Computed values

formula; space group; case; functional; remark; result; observed
trigonal Sr3In3Si2TaO14; P321; -; SevenNet-l3i5+D3(BJ) (machine-learned potential); -; formation energy per atom -2.59 eV atom⁻¹; -
cubic TaGe; F-43m; -; DFT-PBEsol; -; volume per atom 24.3 Å3/atom; -
tetragonal PbSiGe2; P-4m2; on the lattice of SnSiGe2; DFT-PBEsol; doubtful; N(E) within ~0.2 eV of EF 0.072 states/eV per atom; -
cubic lutetium dihydride; -; +1% biaxial strain in the (111) plane, other dimensions held; DFT-r2SCAN; without LO-TO splitting; highest phonon wavenumber at q = 0 (without LO–TO splitting) 1209 cm^-1; unstrained LuH2 (Fm-3m): highest zone-centre phonon = 1200 cm⁻¹ (powder, Raman spectroscopy)
trigonal WTaS2Se2; P3m1; -; DFT-r2SCAN; -; calculated Eg 0.00 eV; -
Mg2SnGeO6; R3; +2.25% shear strain between [1-100] and [0001]; HSE06@PBE; -; calculated lowest direct band-gap energy E_dir 5.263 eV; -
K2NiTe2O6; R-3m; -; DFT-r2SCAN; -; highest spin moment of any atom 1.690 μB; -
orthorhombic RuGa; Pnma; -; DFT-PBE; -; volume per atom 15.2 Å3/atom; RuGa (Pm-3m): volume = 13.64 Å³/atom (diffraction)
tetragonal SnSiO4; P-421m; -; HSEsol; -; calculated Eg 3.87 eV; -
BaNi8P4; I4/m; -; DFT-PBE; -; "lattice constant a 9.886 angstrom; lattice parameter c 3.649 angstrom"; -
CO2; Ima2; +1% biaxial strain in the (010) plane; PBE+D3(BJ); -; volume per atom 9.3 Å3/atom; unstrained CO2 (Pa-3): volume = 14.82 Å³/atom (150 K, diffraction)
Ca4Bi2PN; Amm2; -; DFT-PBEsol; -; volume per atom 25.8 Å3/atom; -
orthorhombic Ge2SSe; Pmn21; -; GW (G₀W₀@PBE); -; calculated Eg 1.10 eV; Ge2SSe (alloy, Pnma): band gap = 1.38 eV (polarised absorption and photoreflectance)
TiSi; Cmmm; +1% uniaxial strain along [010]; MACE-MPA-0 (machine-learned potential); -; volume per atom 14.5 Å3/atom; -
MoWS4; -; free-standing 2D crystal, +4.5% uniaxial strain in its plane, at right angles to a shortest lattice vector; RPBE; -; electron band mass 0.36 m₀; -
monoclinic SnSi5Ge6; C2; +3% uniaxial strain along [010], other dimensions held; DFT-PBEsol; doubtful; electron band mass 0.26 m₀; -
PbGe7; Pmm2; -; GFN1-xTB (tight binding); -; softest optical mode frequency at q = 0 (negative if unstable) 21.66 cm^-1; -
tetragonal Sr5Ge3H; I4/mcm; -; DFT-PBE; -; formation energy per atom -0.56 eV atom⁻¹; -
BiSbSTe2; -; free-standing 2D crystal, +1.5% biaxial strain in its plane; DFT-PBEsol; -; softest optical mode frequency at q = 0 (negative if unstable) 40.69 cm^-1; -
rhombohedral PbHgSe2; R-3m; -; LAK; -; volume per atom 28.4 Å3/atom; -
rhombohedral Hg2PF; R3m; at 1.5 GPa; DFT-PBEsol; -; volume per atom 22.2 Å3/atom; -
orthorhombic TiNiP; Pnma; -; DFT-PBE; -; calculated Eg sampled on the k-grid (possibly larger than the full-zone gap, set to 0 when less than 0.1 eV) 0.00 eV; -
2H delafossite copper(I) aluminate; -; -1.5% uniaxial strain along [0001]; DFT-PBEsol; -; E(ε) − E(0) 4.061 meV atom⁻¹; -
trigonal Cd6S3Se2Te; P3m1; -; MACE-MPA-0 (machine-learned potential); -; volume per atom 29.2 Å3/atom; -
orthorhombic tungsten telluride; Pmn21; -2.4% biaxial strain in the (001) plane; r2SCAN+D3(BJ); -; "N(E) within ~0.4 eV of EF 0.199 states/eV per atom; E(ε) − E(0) 18.04 meV atom⁻¹; average in-plane normal stress (+ tensile, − compressive) -4.804 GPa"; -
antifluorite Li2Se; Fm-3m; -; HSE06@PBE; -; calculated Eg 3.79 eV; -
NaFeS2; P41212; -; DFT-PBEsol; -; net magnetization 0.00 μ_B/atom; -
cubic NiFe; Pm-3m; -; DFT-PBE; -; volume per atom 11.6 Å3/atom; NiFe (P4/mmm): volume = 11.49 Å³/atom (diffraction)
monoclinic GeSi2N4; P21/m; -; DFT-PBEsol; doubtful: it includes the strain energy of another functional's geometry; formation energy per atom -0.82 eV atom⁻¹; -
rhombohedral bismuth oxide fluoride; R-3m; -3.6% biaxial strain in the (0001) plane, other dimensions held; WC; -; calculated lowest direct band-gap energy E_dir 3.079 eV; unstrained BiOF (P4/nmm): band gap = 3.4 eV
orthorhombic Sc2InAlN4; Pmmm; at 5 GPa; DFT-PBE; -; harmonic average of the effective mass of holes over crystal directions 0.405 m₀; -
SnGeO4; Cmmm; +2% biaxial strain in the (001) plane, other dimensions held; DFT-PBEsol; doubtful; static dielectric constant κ 15.0; -